GdScSi [I4/mmm]
functional: r2SCAN
net moment: 2.69 μB per atom

D019 Ti3In, (20-21) facet
functional: r2SCAN
surface energy: 1.84 J/m²

Zr3PdC [Cmcm]
functional: HSE06
energy of formation: -0.77 eV per atom

V3MoO6 [R3]
functional: r²SCAN+U+rVV10
density: 5.44 g/cm³
energy above competing phases: 14 meV/atom

Ti4NbGe3 [P-31m]
functional: r2SCAN
density: 6.37 g/cm³
energy above competing phases: 12 meV/atom
cohesive energy: 5.31 eV/atom
states at Fermi level: 0.62 per eV per atom

AlTi4N3 MAX phase
functional: PBEsol
resistivity at 300 K: 42.9 μΩ cm
experimental value: resistivity = 261 μΩ cm (295 K, research group's compilation)

Cd4ZnO5 [R3m]
functional: r2SCAN
lattice thermal conductivity in its best direction at 300 K by the Boltzmann equation in r2SCAN: 7.62 W/(m K)

Ba3MoO6 [Fm-3m]
functional: r²SCAN with the gap of HSE06, with independent particles
highest principal refractive index at 450 nm: 2.26

Fe3Rh5 [Cmmm]
functional: r2SCAN
energy of formation: -0.12 eV per atom

α-SrTa2O6, temperature: 300
functional: PBEsol
lattice thermal conductivity along c at 300 K by the Boltzmann equation in PBEsol: 3.41 W/(m K)

Sr2Ga2O5 [Pbam]
functional: Meep, on r²SCAN with the gap of HSE06
wire-grid extinction ratio at 193 nm: 7.4 dB
wire-grid transmittance at 193 nm: 63 %

Pd4Cu [I4/m], start: r²SCAN
functional: G0W0@r²SCAN
lifetime of electrons at 2 eV by G0W0: 6.9 fs
inelastic mean free path of electrons at 2 eV by G0W0: 9.0 nm
lifetime of holes at 2 eV by G0W0: 1.7 fs
inelastic mean free path of holes at 2 eV by G0W0: 0.4 nm
inelastic mean free path of electrons at 5 eV by G0W0: 2.8 nm